Simulation summary

DFT (PBE) gives MoW2Fe3Ge2 in No. 47 a calculated band gap of 0.00 eV. DFT (PBEsol) predicts that the (110) surface of PtNiZn2 in Pmmm (8.6 Å film) has a calculated band gap of 0.00 eV. hybrid DFT (HSE06) gives wurtzite CuI in P63mc a calculated band gap of 2.60 eV. In experiments on CuI (F-43m), the band gap is 2.95 eV (298 K). DFT (PBE) gives a FeCoPt(100) slab in No. 44 (d_slab = 6.6 Å) a calculated band gap of 0.00 eV. DFT (PBEsol) gives a Pt2SSe3(010) slab in No. 8 (d_slab = 5.6 Å) a calculated band gap of 0.00 eV. PBE+D3(BJ) gives a sheet of rhombohedral Bi2Se3 in R-3m (3 layers) a calculated band gap of 0.40 eV. Measurements on Bi2Se3 (tetradymite-type layered, R-3m) find an optical gap of 0.63 eV (few layers, film, 3 layers, optical absorption). DFT-LDA gives the (11-20) surface of Ga3PAsSb in P3m1 (8.0 Å film) a calculated band gap of 0.75 eV. hybrid DFT (HSE06) gives GeAsSe in No. 52 a calculated band gap of 1.97 eV. HSE06+D3(BJ) gives Sb4Se3Te3 in No. 12 a calculated band gap of 0.24 eV. In the lab, Sb2Se1.5Te1.5 (alloy) shows an optical gap of 0.09 eV (optical properties). rSCAN gives a (001) film of CaO (about 14 Å thick, with Sr for the outermost Ca) a calculated band gap of 2.28 eV. DFT (PBE) gives the (001) surface of SrCuO2 in Cmcm (4.0 Å film) a calculated band gap of 0.39 eV. Measurements on SrCuO2 (Cmcm) find an optical gap of 1.42 eV (roughly, for light polarised along the Cu–O chains, at 300 K, by optical absorption and photoreflectance, on a single crystal). HSEsol gives 4H diamond (C) in P63/mmc a calculated band gap of 5.65 eV. In the lab, C (diamond, Fd-3m) shows a band gap of 5.47 eV (undoped). r2SCAN+D4 gives the (001) surface of gold diantimonide (AuSb2) in No. 205 (d_slab = 13.6 Å) a calculated band gap of 0.00 eV. When bulk AuSb2 (Pa-3) is measured, the band gap is 0 eV (a metal, no gap). hybrid DFT (HSE06) predicts that the (010) surface of cesium triiodide (CsI3) in No. 62 (d_slab = 10.2 Å) has a calculated band gap of 2.64 eV. When bulk CsI3 (Pnma) is measured, the band gap is 1.79 eV (single crystal). HSE06@PBE predicts that the (10-10) surface of magnesium sulphide (MgS) in No. 186 (d_slab = 6.9 Å) has a calculated band gap of 4.19 eV. HSE06@PBE gives an orthorhombic strontium hydride(001) slab (d_slab = 7.2 Å) a calculated band gap of 4.05 eV.